DFT results

| Compound | Symmetry | System | Method | Remark | Result | observed |
|---|---|---|---|---|---|---|
| hexagonal Mo$_{5}$Ge$_{3}$ | P6$_{3}$/mcm, hexagonal | - | rVV10 | - | formation energy from the elements 0.06 eV atom⁻¹ | - |
| inverse spinel CoGa$_{2}$O$_{4}$ | Imma, orthorhombic | - | PBE+D3 | D3 may have made this false | spin moment of cobalt 2.45 μB | - |
| rutile NiF2 | P42/mnm | - | r2SCAN | - | formation energy from the elements -2.27 eV atom⁻¹ | formation enthalpy = -651.4 kJ/mol (298 K) |
| CeCo3B2 | P6/mmm | - | RPBE | - | total magnetic moment per atom 0.00 μB/atom | - |
| AlN | F-43m | - | r2SCAN | - | theoretical energy gap 3.94 eV | band gap = 5.34 eV (zinc blende, indirect) |
| yellow-phase CsPbI$_{3}$ | - | on the r2SCAN+rVV10 structure | CAM-B3LYP | - | theoretical minimum direct energy gap 5.78 eV | - |
| filled skutterudite LaRu$_{4}$Sb$_{12}$ | - | - | r2SCANh | - | C$_{33}$ 221 GPa; C$_{44}$ 47.4 GPa; C$_{66}$ 47.4 GPa | - |
| TbIG (Tb$_{3}$Fe$_{5}$O$_{12}$) | - | - | revTPSS | - | isotropic shear modulus 67.9 GPa; polycrystalline elastic modulus E 178 GPa; ν$_{iso}$ 0.313; C$_{11}$ 252 GPa; C$_{12}$ 112 GPa; C$_{13}$ 112 GPa | - |
| hexagonal TbB$_{2}$ | P6/mmm, hexagonal | - | revPBE | - | volume 12.5 Å3/atom | volume = 12.20 Å³/atom (diffraction) |
| rhombohedral Sn$_{4}$As$_{3}$ | R-3m, rhombohedral | - | optB86b-vdW | without LO-TO splitting | highest optical phonon frequency at Γ 164 cm-1 | Sn4As3 (R3m): highest zone-centre phonon = 178 cm⁻¹ (single crystal, polarized Raman) |
| cubic EuB$_{6}$ | Pm-3m, cubic | - | PBE+D3 | - | B$_{0}$ 159 GPa | bulk modulus = 167 GPa (single crystal, 200 K, ultrasonic) |
| willemite-type Zn$_{2}$GeO$_{4}$ | - | on the r2SCAN structure | HSE06 | - | theoretical energy gap 4.08 eV | band gap = 4.68 eV |
| cubic Li$_{2}$Pt$_{3}$B | P4$_{3}$32, cubic | - | r2SCAN | - | formation energy from the elements -0.60 eV atom⁻¹ | - |
| rutile MnF2 | P42/mnm | - | PBE+D3 | D3 may have made this false | B$_{0}$ 90 GPa | bulk modulus = 86 GPa |
| orthorhombic Ni$_{3}$V$_{2}$O$_{8}$ | Cmce, orthorhombic | - | HSE06 | - | C$_{33}$ 238 GPa; C$_{44}$ 66.2 GPa; C$_{66}$ 67.8 GPa | - |
| Bi-I | - | - | revPBE, Reuss's bound, as under hydrostatic pressure | - | B$_{0}$ 19 GPa | bulk modulus = 32.7 GPa (trigonal, single crystal, 295 K, Reuss value from single-crystal elastic constants) |